* orthorhombic InS: HSE06+D3 E$_{f}$ -0.66 eV atom⁻¹; vs experiment: formation enthalpy -140 kJ/mol (298 K, thermochemical tables)
* Al$_{3}$Ag$_{2}$La (space group No. 191): r²SCAN E$_{f}$ -0.41 eV atom⁻¹
* CrNb$_{4}$Si$_{3}$ (space group No. 140): r²SCAN E$_{f}$ -0.64 eV atom⁻¹
* ordered CdTe$_{0.75}$S$_{0.25}$ (space group No. 156): r2SCAN+rVV10 E$_{f}$ -0.55 eV atom⁻¹
* Zn$_{3}$Ni$_{12}$Hf (space group No. 229): PBEsol E$_{f}$ -0.22 eV atom⁻¹
* CrSiS$_{3}$ (space group No. 148): r2SCAN+rVV10 E$_{f}$ -0.85 eV atom⁻¹
* AlTaO4 (space group C2/m): r2SCAN0 E$_{f}$ -3.26 eV atom⁻¹
* BaAuO2 (space group C2/m): r2SCANh E$_{f}$ -1.61 eV atom⁻¹
* Th4Ge3S (space group R-3m): r2SCAN+rVV10 E$_{f}$ -1.21 eV atom⁻¹
* Bi$_{12}$SbO$_{20}$ (space group No. 197): r²SCAN E$_{f}$ -1.27 eV atom⁻¹
* Ca2GaSn (space group Amm2): r²SCAN E$_{f}$ -0.68 eV atom⁻¹
* CrAgSe$_{2}$ (space group No. 160): r²SCAN E$_{f}$ -0.58 eV atom⁻¹
* LiNbO3-type ZnSnO3 (space group R3c): HSEsol E$_{f}$ -1.68 eV atom⁻¹
* BiHo$_{6}$O$_{12}$ (space group No. 148): r²SCAN E$_{f}$ -3.29 eV atom⁻¹
* Mo2O4(P2O7) (space group Pnma): r2SCAN+U E$_{f}$ -2.13 eV atom⁻¹
* CsPbLaF6 (space group I4mm): PBE0 E$_{f}$ -3.36 eV atom⁻¹
* SnCaBa (space group No. 62): r²SCAN E$_{f}$ -0.83 eV atom⁻¹
* NiGd$_{2}$As$_{2}$ (space group No. 194): PBEsol E$_{f}$ -1.28 eV atom⁻¹
* SnCdCu$_{2}$Te$_{2}$Se$_{2}$ (space group No. 42): HSEsol E$_{f}$ -0.39 eV atom⁻¹
* InAg$_{3}$Ba$_{3}$ (space group No. 63): r²SCAN E$_{f}$ -0.34 eV atom⁻¹
* In2BiAs (space group P-4m2): r2SCAN+rVV10 E$_{f}$ -0.15 eV atom⁻¹
* La$_{4}$O$_{4}$Se$_{3}$ (space group No. 38): r2SCAN+rVV10 E$_{f}$ -3.16 eV atom⁻¹
* Au$_{3}$PbO$_{6}$ (space group No. 12): r²SCAN E$_{f}$ -0.40 eV atom⁻¹
* SrBi2Te4 (space group R-3m): vdW-DF3-opt2 E$_{f}$ -0.63 eV atom⁻¹
* Mn$_{2}$TlS$_{4}$ (space group No. 10): r²SCAN E$_{f}$ -0.75 eV atom⁻¹
* InCdSbTe (space group No. 160): r2SCAN+rVV10 E$_{f}$ -0.34 eV atom⁻¹
* Cd5Se4S (space group P3m1): r²SCAN E$_{f}$ -0.77 eV atom⁻¹
* In$_{2}$La$_{5}$ (space group No. 72): r2SCAN+rVV10 E$_{f}$ -0.40 eV atom⁻¹
* FeAs$_{4}$ (space group No. 14): r²SCAN E$_{f}$ -0.05 eV atom⁻¹
* type-I clathrate Ge$_{19}$Sb$_{4}$I$_{4}$: r2SCAN0 E$_{f}$ -0.07 eV atom⁻¹
* NbCu$_{3}$Te$_{2}$Se$_{2}$ (space group No. 35): HSE06 E$_{f}$ -0.55 eV atom⁻¹
* Ga$_{2}$LiAsSe$_{2}$ (space group No. 119): r²SCAN E$_{f}$ -0.84 eV atom⁻¹